Simulation summary

Calculations on Zr2PtCo3Si4 (P-4m2, #115) with r2SCAN yield a volume of 13.9 A^3/atom.
With PBEsol, we obtain for LaSCl (lanthanum sulfochloride) (P4/nmm, #129) a volume of 22.8 A^3/atom. As measured, LaSCl (Pbcm) has a volume of 28.01 Å³/atom (diffraction).
Calculations on MgAgP (P4/nmm, #129) with r2SCAN yield a volume of 17.7 A^3/atom.
Calculations on Mg2ZnAl2 (P2/m, #10) with r2SCAN yield a volume of 18.3 A^3/atom.
With PBEsol, we obtain for KNaIn2As2 (P21/m) (2 + 2 superlattice) a volume of 28.6 A^3/atom.
Calculations on MgCdSc4O2 (R-3m, #166) (periodic 1/1 multilayer) with r2SCAN yield a volume of 16.9 A^3/atom.
With r2SCAN, we obtain for AgAu (P4/nmm, #129) (periodic 4/4 multilayer) a volume of 17.6 A^3/atom.
With r2SCAN, we obtain for LaPdAlGa (C2/m, #12) (periodic 2/2 multilayer) a volume of 21.6 A^3/atom.
With HSE06, we obtain for Ba2Ca2Mg3Cd (Cmm2) (2 + 2 superlattice) a volume of 35.8 A^3/atom.
Calculations on B1 indium monoantimonide with PBEsol yield a volume of 27.5 A^3/atom. When InSb (F-43m) is measured, the volume is 33.98 Å³/atom (diffraction).
Calculations on RbNdS2 (R-3m, #166) with PBEsol yield a volume of 28.0 A^3/atom. In experiments on it, the volume is 29.06 Å³/atom (293 K, diffraction).
With r2SCAN, we obtain for Sc3GeS2 (Immm, #71) a volume of 18.8 A^3/atom.